* Li8SrAl4 intermetallic (I4/mmm, No. 139): r2SCAN, from the Fermi surface ⟨ħω_p⟩ 4.38 eV
* BaZn intermetallic (Pnma, No. 62), (001) slab: r²SCAN surface energy σ 0.49 J/m2
* Fe2Be intermetallic (I4/mcm, No. 140), (211) slab: r²SCAN electron work function 4.56 eV
* BaMnV2O8 (barium manganese vanadium oxide) (C2/m, No. 12): r2SCAN+U (remark: the magnetic order is undecided) maximum on-site magnetic moment 2.55 μ_B, volume magnetization μ_0M 0.20 T, lowest energy among non-FM spin configurations, referenced to FM 0.0 meV per magnetic atom
* Sc3InSe6 (scandium indium selenide) (R3, No. 146): r2SCAN0 ΔE_f -1.71 eV/atom
* pyrochlore Lu2V2O7 (Fd-3m), (111) surface: r²SCAN surface energy σ 0.97 J/m2
* calciotantite (Ta4CaO11): r²SCAN average volume per atom 12.9 Å^3/atom [measured: volume 12.84 Å³/atom (diffraction)]
* LaCuGa2 intermetallic (Cmmm, No. 65): r²SCAN magnetization M 0.00 μB/atom